Simulation summary

According to DFT-LDA, AuNi4 [R-3m] (at 6 GPa) has a net magnetic moment μ of 0.45 μ_B/atom.

According to rVV10, TiYBr2Cl4 [P1] has a net magnetic moment μ of 0.12 μ_B/atom.

According to HSEsol, rhombohedral divanadium trioxide (biaxial ε_∥ = -1.2%, (10-10) plane) has a net magnetic moment μ of 0.80 μ_B/atom.

At the DFT-LDA level, inverse Heusler CoFe2Ge shows a net magnetic moment μ of 1.31 μ_B/atom. Experiment gives CoFe2Ge (F-43m) a saturation moment per atom of 1.25 μB (polycrystal, 5 K, SQUID magnetometry at 5 T).

According to DFT (PBEsol), nickel digermanide (NiGe2) [Fm-3m] (in the unit cell of NiSi2) has a net magnetic moment μ of 0.00 μ_B/atom.

At the r2SCAN+D3(BJ)+SOC level, VSSe [P6_3mc] shows a net magnetic moment μ of 0.34 μ_B/atom.

At the SCAN level, VZr3Hf2N6 [P-62m] shows a net magnetic moment μ of 0.07 μ_B/atom.

At the rMS-RPBEl level, VMn2O4 [C2/m] (in the unit cell of Zn2VO4) shows a net magnetic moment μ of 1.57 μ_B/atom.

According to r2SCAN meta-GGA, HfIrCo4 [F-43m] has a net magnetic moment μ of 1.19 μ_B/atom.

At the r2SCAN meta-GGA level, Al2Fe7 [P-3m1] shows a net magnetic moment μ of 1.91 μ_B/atom.

According to HSE06 hybrid DFT, neodymium oxide fluoride (NdOF) [P4/nmm] has a net magnetic moment μ of 1.00 μ_B/atom.

At the DFT-LDA level, vanadium(IV) sulfide (VS2) [R3m] (-3.6% [1-100] uniaxial strain, lateral dimensions fixed) shows a net magnetic moment μ of 0.00 μ_B/atom.

According to WC, Au5Mn [Cmmm] has a net magnetic moment μ of 0.72 μ_B/atom.

According to r2SCAN+rVV10, AcCuTeO6 [P312] (+3.6% shear strain between [11-20] and [0001]) has a net magnetic moment μ of 0.22 μ_B/atom.

According to SCAN, CdHgMn2Te4 [P3m1] (remark: not the ground state) has a net magnetic moment μ of 1.25 μ_B/atom.

At the DFT-LDA level, Mn3Ge [Fm-3m] shows a net magnetic moment μ of 1.91 μ_B/atom. Experimentally, Mn3Ge (D0_22, I4/mmm) has a saturation moment per atom of 0.23 μB (298 K, composition Mn3.4Ge).

According to DFT-LDA, Co4Fe3Ge2 [P-3m1] has a net magnetic moment μ of 1.32 μ_B/atom.

At the DFT (PBEsol) level, Cu2Co [P-3m1] shows a net magnetic moment μ of 0.48 μ_B/atom.

According to HSE06 hybrid DFT, Pt4CrHf [Pmmm] (remark: not the ground state) has a net magnetic moment μ of 0.54 μ_B/atom.

According to HSE06+D3(BJ), CuCrSi2Te6 [R3] has a net magnetic moment μ of 0.16 μ_B/atom.

According to r2SCAN meta-GGA, AuFe4Sc [F-43m] has a net magnetic moment μ of 1.60 μ_B/atom.

According to rVV10, CoSi2N2S2 [C2/m] (at 2 GPa) has a net magnetic moment μ of 0.14 μ_B/atom.

According to HSE06 hybrid DFT, AlCuF6 [R-3] has a net magnetic moment μ of 0.25 μ_B/atom.

According to r2SCAN meta-GGA, Cu4WHf [F-43m] has a net magnetic moment μ of 0.43 μ_B/atom.